| Compound | Symmetry | Case | Theory | Remark | ω_max(Γ) [1/cm] | observed |
|---|---|---|---|---|---|---|
| rock-salt RbBr | - | - | revPBE | without LO-TO splitting | 63 | RbBr (Fm-3m): highest zone-centre phonon 88 cm⁻¹ (film, far-infrared transmission) |
| rock-salt EuSe | - | - | HSE06+D3 | without LO-TO splitting | 135 | zone-centre TO phonon 130 cm⁻¹ (cubic, 4.2 K, Raman scattering) |
| zinc-blende GaN | F4̄3m, #216 | - | optB88-vdW | without LO-TO splitting | 523 | highest zone-centre phonon 552 cm⁻¹ |
| NaCl-type TmTe | - | 4f electrons in the valence | GGA-PBEsol | without LO-TO splitting | 133 | zone-centre TO phonon 115 cm⁻¹ (IR reflectivity) |
| cubic Fe₃O₄ | - | - | r²SCAN | without LO-TO splitting | 661 | highest zone-centre phonon 670 cm⁻¹ (cubic spinel (above Verwey transition), single crystal, 150 K, polarized Raman scattering) |
| fluorite CeO₂ | - | - | MS2 | without LO-TO splitting | 435 | highest zone-centre phonon 465 cm⁻¹ (fluorite) |
| rock-salt EuS | - | - | PBE+D3 | without LO-TO splitting | 216 | zone-centre TO phonon 178 cm⁻¹ (300 K) |
| Ag2WO4 | Pnn2 | - | HSEsol | without LO-TO splitting | 938 | Ag2WO4 (Fd-3m): highest zone-centre phonon 912 cm⁻¹ (powder, micro-Raman) |
| zinc-blende InP | - | - | GGA-PBEsol | without LO-TO splitting | 296 | highest zone-centre phonon 302 cm⁻¹ (zinc blende, confocal micro-Raman) |
| rock-salt CaS | Fm3̄m, #225 | - | revTPSS | without LO-TO splitting | 228 | highest zone-centre phonon 229 cm⁻¹ (single crystal, infrared reflection) |
| K₃GdF₆ | P2₁/c, #14 | - | vdW-DF2 | without LO-TO splitting | 434 | - |
| ilmenite NiTiO₃ | R3̄, #148 | - | vdW-DF2 | without LO-TO splitting | 638 | highest zone-centre phonon 705 cm⁻¹ (powder, Raman spectroscopy) |
| B1 RbI | - | - | optB88-vdW | without LO-TO splitting | 81 | RbI (Fm-3m): highest zone-centre phonon 76 cm⁻¹ (film, far-infrared transmission) |
| ZnCo2O4 | Fd-3m | - | GGA-PBE | without LO-TO splitting | 673 | ZnCo2O4 (Fd-3m): highest zone-centre phonon 717.8 cm⁻¹ (film, resonance Raman) |
| xenotime HoPO₄ | - | - | SCAN | without LO-TO splitting | 1063 | highest zone-centre phonon 1055 cm⁻¹ (295 K, micro-Raman) |
| KLuW₂O₈ | C2/c, #15 | - | LAK | without LO-TO splitting | 947 | - |